BaFeO₃ (Pm3̄m), [001], [110] shear strain component = +1.5% by WC → electronic density of states near the Fermi level (within about 0.2 eV) 0.215 states/eV per atom, spin polarization ratio near the Fermi energy -14.81 %, largest on-site spin moment 2.918 μB, strain energy E_s 1.046 meV/atom, τ_shear 1.865 GPa
MoTi₃NbN₅ (I4mm), cell parameters taken from HfTi₃NbN₅ by r2SCAN → electronic density of states near the Fermi level (within about 0.2 eV) 0.499 states/eV per atom
Ti₄CoAlN₂ (P6̄m2), uniaxial strain ε = +3% along [0001] by PBEsol → electronic density of states near the Fermi level (within about 0.2 eV) 0.750 states/eV per atom, strain energy E_s 9.233 meV/atom, longitudinal stress in uniaxial tension (+) or compression (−) 8.158 GPa
PbSi₂CGe₂ (P3m1), cell parameters taken from HfSi₂CGe₂ by PBEsol → electronic density of states near the Fermi level (within about 0.2 eV) 0.268 states/eV per atom
LaMn₂Ag₃ (P6/mmm), cell parameters taken from LaMn₂Ni₃ by WC → electronic density of states near the Fermi level (within about 0.2 eV) 0.696 states/eV per atom, spin polarization ratio near the Fermi energy -60.18 %, largest on-site spin moment 2.842 μB
TiTaNb3Ru5 (Pm) by PBE → electronic density of states near the Fermi level (within about 0.2 eV) 0.543 states/eV per atom
hexagonal molybdenum phosphide, (0001) biaxial strain, ε_∥ = +3.6%, ε_⊥ = 0 by PBE → electronic density of states near the Fermi level (within about 0.2 eV) 0.505 states/eV per atom, mean carrier speed at the Fermi energy 5.057 10⁵ m/s, strain energy E_s 49.11 meV/atom, mean in-plane normal stress in the tension-positive convention 14.01 GPa
B2 rhodium aluminide (Pm3̄m) by r2SCAN → electronic density of states near the Fermi level (within about 0.2 eV) 0.242 states/eV per atom, mean carrier speed at the Fermi energy 6.126 10⁵ m/s, melting point 2688 K; vs measured: melting point = 2333 K (phase-diagram study by thermal analysis)
TiVO₄ (I4̄m2), +1% isotropic strain within the (110) plane by PBEsol+U → electronic density of states near the Fermi level (within about 0.2 eV) 0.540 states/eV per atom, spin polarization ratio near the Fermi energy 100 %, largest on-site spin moment 1.116 μB
Zr₅Te₄ (I4/m) by PBEsol → electronic density of states near the Fermi level (within about 0.2 eV) 0.586 states/eV per atom
VSnS4 (Cmmm), at 6 GPa by PBEsol → electronic density of states near the Fermi level (within about 0.2 eV) 0.343 states/eV per atom, spin polarization ratio near the Fermi energy 57.81 %, largest on-site spin moment 1.048 μB
HfNb₄N₅ (I4/mmm), at 12 GPa by PBE → electronic density of states near the Fermi level (within about 0.2 eV) 0.365 states/eV per atom
Pd₃Sn (P6̄m2) by revTPSS (remark: doubtful) → electronic density of states near the Fermi level (within about 0.2 eV) 0.689 states/eV per atom
TaVC (P3m1) by PBEsol → electronic density of states near the Fermi level (within about 0.2 eV) 0.390 states/eV per atom, mean carrier speed at the Fermi energy 2.597 10⁵ m/s, Drude plasma energy ħω_p averaged over directions 2.583 eV, in-plane Drude plasma frequency 2.508 eV, mean ρ_0 × λ over crystal directions 26.26 10⁻¹⁶ Ω m², ρλ perpendicular to the c-axis 27.82 10⁻¹⁶ Ω m²
Tb₃Al (Pm3̄m), under uniaxial strain of +2% in the [111] direction, other dimensions fixed by PBE → electronic density of states near the Fermi level (within about 0.2 eV) 4.279 states/eV per atom, mean carrier speed at the Fermi energy 0.757 10⁵ m/s, spin polarization ratio near the Fermi energy -72.73 %, largest on-site spin moment 5.737 μB, strain energy E_s 2.855 meV/atom, longitudinal stress in uniaxial tension (+) or compression (−) 1.653 GPa
α-molybdenum disilicide (I4/mmm), uniaxial strain ε = -1.2% along [001] by PBEsol → electronic density of states near the Fermi level (within about 0.2 eV) 0.083 states/eV per atom
ordered Al₀.₅In₀.₅ (R3̄m) by r2SCAN → electronic density of states near the Fermi level (within about 0.2 eV) 0.410 states/eV per atom, mean carrier speed at the Fermi energy 14.42 10⁵ m/s, VRH shear modulus G 4.93 GPa, Young's modulus (Voigt–Reuss–Hill average) 14.35 GPa, ν_VRH 0.454, longitudinal sound velocity v_l (polycrystalline) 3.260 km s⁻¹
CoFe (Cm), uniaxial strain ε = +1.6% along [100] by PBEsol → electronic density of states near the Fermi level (within about 0.2 eV) 0.803 states/eV per atom, spin polarization ratio near the Fermi energy -61.21 %, largest on-site spin moment 2.597 μB, strain energy E_s 1.544 meV/atom, longitudinal stress in uniaxial tension (+) or compression (−) 3.028 GPa; vs measured: unstrained CoFe (Pm-3m): ordered moment = 2.8 μB (for Fe, ordered alloy, approximate, neutron diffraction and magnetization)
InVS₂Se₂ (P3m1), cell parameters taken from BiVS₂Se₂ by LDA → electronic density of states near the Fermi level (within about 0.2 eV) 0.678 states/eV per atom, spin polarization ratio near the Fermi energy -26.30 %, largest on-site spin moment 0.705 μB
MnCo₇ (Cmm2), under uniaxial strain of +3% in the [100] direction, other dimensions fixed by r2SCAN → electronic density of states near the Fermi level (within about 0.2 eV) 0.994 states/eV per atom, spin polarization ratio near the Fermi energy -72.71 %, largest on-site spin moment 3.447 μB
ordered Hf₀.₆Zr₀.₄N (Immm), -2% isotropic strain within the (100) plane by PBE → electronic density of states near the Fermi level (within about 0.2 eV) 0.290 states/eV per atom, strain energy E_s 15.89 meV/atom, mean in-plane normal stress in the tension-positive convention -11.12 GPa
BaCaRu₂O₆ (I4̄2m), cell parameters taken from SrCaRu₂O₆ by r2SCAN → electronic density of states near the Fermi level (within about 0.2 eV) 0.260 states/eV per atom, spin polarization ratio near the Fermi energy -95.41 %, largest on-site spin moment 1.396 μB
TaMnGa₂ (Cmmm) by r2SCAN → electronic density of states near the Fermi level (within about 0.2 eV) 0.449 states/eV per atom, spin polarization ratio near the Fermi energy 6.46 %, largest on-site spin moment 3.189 μB
AgCu₂Al₃ (P2/m), [100], [010] shear strain component = +2.25% by LDA → electronic density of states near the Fermi level (within about 0.2 eV) 0.308 states/eV per atom, strain energy E_s 0.636 meV/atom, τ_shear 0.673 GPa
CsCl-type RhIn by PBE → electronic density of states near the Fermi level (within about 0.2 eV) 0.585 states/eV per atom, mean carrier speed at the Fermi energy 3.646 10⁵ m/s
HfNbTa₂Si₂ (Amm2), at 6 GPa by SCAN → electronic density of states near the Fermi level (within about 0.2 eV) 0.634 states/eV per atom
CoNi₂Cu₃ (Cm) by vdW-DF-C09 → electronic density of states near the Fermi level (within about 0.2 eV) 1.360 states/eV per atom, spin polarization ratio near the Fermi energy -72.70 %, largest on-site spin moment 1.529 μB
CaCdSn₂ (P4/mmm), -1.2% isotropic strain within the (001) plane by PBE+SOC → electronic density of states near the Fermi level (within about 0.2 eV) 0.430 states/eV per atom
In₂GaSeS₃ (P3m1), at 1.5 GPa by PBE+D3(BJ) → electronic density of states near the Fermi level (within about 0.2 eV) 0.437 states/eV per atom
InGaSe3 (R32) by MS2 (remark: doubtful) → electronic density of states near the Fermi level (within about 0.2 eV) 0.016 states/eV per atom
Zr₆CN₃ (R3), -4.5% isotropic strain within the (0001) plane by PBE → electronic density of states near the Fermi level (within about 0.2 eV) 0.637 states/eV per atom, strain energy E_s 77.15 meV/atom, mean in-plane normal stress in the tension-positive convention -19.12 GPa
MgAl2 (P-3m1) by r2SCAN → electronic density of states near the Fermi level (within about 0.2 eV) 0.338 states/eV per atom, mean carrier speed at the Fermi energy 12.18 10⁵ m/s